First-principles data

Formula  Symmetry  System  observed  Functional  Result
Be4Zr3As  R-3m  -  -  r2SCAN+rVV10  ΔEf -0.52 eV atom⁻¹
aurivilliusite (Hg2OI)  -  -  -  HSE  calculated bandgap 1.63 eV
Ni2VTiSi2  P21/m  -  -  r²SCAN  magnetic moment 0.00 μ_B/atom
PbAuI3  C2/m  -  -  r²SCAN  mean atomic volume 40.8 Å³/atom
Al3Os4Re  Im-3m  -  -  r²SCAN  calculated density 15.46 g/cm3; cohesive energy 6.66 eV atom⁻¹; electronic DOS g(EF) 0.365 per eV per atom
SrCa2SiH2  Pnma  -  -  r²SCAN  magnetic moment 0.00 μ_B/atom
PtNaAs  P213  -  -  r²SCAN  ΔEf -0.55 eV atom⁻¹
L21 VCo2Si  -  transition: Curie  -  PBE force theorem, mean field  MFA Curie temperature from force-theorem Jij 489 K
KCl3 (potassium trichloride)  P4/mmm  -  -  r²SCAN  magnetic moment 0.00 μ_B/atom
ThSc2SrO6  P4/mmm  -  -  r²SCAN  ΔEf -3.61 eV atom⁻¹
Pd2IBrCl2  Pc  -  -  r²SCAN  mean atomic volume 27.1 Å³/atom
SnBi4Te7  P-3m1  -  -  rev-vdW-DF2  calculated bandgap 0.32 eV
LiAlSe2 (lithium aluminum diselenide)  I-42d  -  -  HSE  mean atomic volume 23.3 Å³/atom
Ca2SrBr6  R-3  -  -  HSE  calculated smallest valence-to-conduction band separation at the same k-point 5.71 eV
alpha-hydrogen iodate  -  -  density = 4.63 g/cm³ (single crystal, 293 K, ultrasonic velocity)  r2SCAN+D4  calculated density 4.79 g/cm3; decomposition energy (negative if stable) 0 meV per atom
Tl4HgTe3  Iba2  -  -  HSE  calculated bandgap 0.63 eV
SnWO4 (tin(II) tungstate)  Cmcm  -  SnWO4 (Pnna): volume = 13.65 Å³/atom (diffraction)  r2SCAN+U  mean atomic volume 18.5 Å³/atom
CdCl2-type nickelous iodide  R-3m  -  -  r2SCAN+rVV10  magnetic moment 0.00 μ_B/atom
MoBiI4Br2  C2  -  -  r2SCAN+rVV10  ΔEf -0.50 eV atom⁻¹
MnLiRb2Cl6  I4/mmm  -  -  r2SCAN+U+rVV10  ΔEf -1.87 eV atom⁻¹
CsLiHgS2  I-4m2  -  -  r²SCAN  calculated bandgap 1.67 eV
LiPt2  Fm-3m  -  -  r²SCAN  ΔEf -0.06 eV atom⁻¹
alpha-lithium aluminium oxide  R-3m  -  -  HSE  calculated bandgap 8.42 eV
Ga2K2GeAs4  Ibam  gap: HSE06, wavelength: 808, thickness: 500  -  r²SCAN  calculated Kane energy EP of the lowest direct interband transition 0.00 eV
Tl4SnTe3  R-3m  -  Tl4SnTe3 (tetragonal, I4/mcm): density = 8.53 g/cm³ (directly measured)  r2SCAN+rVV10  calculated density 7.88 g/cm3; decomposition energy (negative if stable) 42 meV per atom; cohesive energy 2.84 eV atom⁻¹; electronic DOS g(EF) 0.02 per eV per atom
In2Ba3O5Br  P4/mmm  -  -  r2SCAN+rVV10  calculated density 5.93 g/cm3; decomposition energy (negative if stable) 105 meV per atom; cohesive energy 4.87 eV atom⁻¹; electronic DOS g(EF) 0.10 per eV per atom
LaN2  I4/mmm  -  -  GGA-PBE  calculated density 6.33 g/cm3; cohesive energy 5.75 eV atom⁻¹; electronic DOS g(EF) 0.68 per eV per atom
PtCoBa2O6  Amm2  -  -  r2SCAN+U  mean atomic volume 13.8 Å³/atom
ZnWO4 (zinc tungsten oxide)  F-43m  -  ZnWO4 (monoclinic, P2/c): formation enthalpy = -1230.9 kJ/mol (298 K)  GGA-PBE  ΔEf -1.96 eV atom⁻¹
NbSiS2Br6  P-1  -  -  r2SCAN+D4  mean atomic volume 31.1 Å³/atom
AlMgB5C3  Pm  -  -  HSE  ΔEf 0.03 eV atom⁻¹
V3Te4  C2/m  -  -  GGA-PBE  calculated density 6.74 g/cm3; decomposition energy (negative if stable) 7 meV per atom; cohesive energy 4.01 eV atom⁻¹; electronic DOS g(EF) 0.88 per eV per atom